First-principles data

Within SevenNet-l3i5 (machine-learned potential), Au3SO4F (space group #215) is found to have a ΔEf of -0.39 eV per atom.

Ag4TeSe2 (space group #1) (+1% strain applied along the [100] axis) was studied in PBEsol, where its volume per atom equals 22.2 Å³ per atom.

Within BLYP, antifluorite potassium hexachlorostannate is found to have an electron band mass of 0.56 m_0.

Mn6Ga2C (manganese gallium carbide) (space group #225) was studied in BLYP, where its net magnetic moment μ equals 1.26 μ_B/atom.

Zr2HfCu3 intermetallic (space group #123) was studied in r2SCAN (remark: doubtful: the cells may be in different spin or electronic states, so their differences needn't come from the stated change), where its ΔEf equals -0.10 eV per atom.

Within PBEsol, Ag2CuAl2 (space group I4mm) is found to have a volume per atom of 15.2 Å³ per atom.

FeCo2B (iron cobalt boride) (space group #62) (+1.2% biaxial strain parallel to (010)) was studied in PBEsol, where its D(E) averaged from about 0.4 eV below to about 0.4 eV above EF equals 0.944 states/eV per atom, its spin polarization near the Fermi level equals -49.63 %, its maximum site-projected spin moment equals 2.326 μ_B, its elastic strain energy equals 2.267 meV atom⁻¹ and its half-trace of the in-plane stress tensor (compression negative) equals 3.298 GPa.

Within PBEsol+D3(BJ), rutile SnO2 (space group P42/mnm) (remark: doubtful: it includes the strain energy of another functional's geometry) is found to have an energy difference ΔE with respect to the P1 phase of -642.4 meV atom⁻¹.

Cr2TiVN4 (chromium titanium vanadium nitride) (space group #8) (fixed Cr2TiNbN4 cell) was studied in r2SCAN, where its net magnetic moment μ equals 0.16 μ_B/atom.

TiSnPtS6 (titanium tin platinum sulfide) (space group #146) was studied in r2SCAN, where its theoretical min. direct gap equals 1.069 eV.

Sr4Sb2S (space group #139) was studied in HSE06, where its theoretical band gap equals 1.45 eV.

Hf4C2GeZn (space group P-6m2) was studied in PBEsol+SOC, where its D(E) averaged from about 0.2 eV below to about 0.2 eV above EF equals 0.467 states/eV per atom.

Within r²SCAN+SOC, NbAl6 (space group C2/m) (-0.8% uniaxial strain along [001]) is found to have a D(E) averaged from about 0.2 eV below to about 0.2 eV above EF of 0.461 states/eV per atom.

Within LDA, Zn2SnGeO6 (space group #146) (remark: doubtful: it includes the strain energy of another functional's geometry) is found to have a ΔEf of -1.86 eV per atom.

Ta3Sn intermetallic (space group #223) was studied in HSE06, where its volume per atom equals 18.5 Å³ per atom. In the lab, it shows a volume of 18.36 Å³/atom (diffraction).

Within rev-vdW-DF2, CrMn2Br6 (chromium manganese bromide) (space group #12) is found to have a ΔEf of -0.90 eV per atom.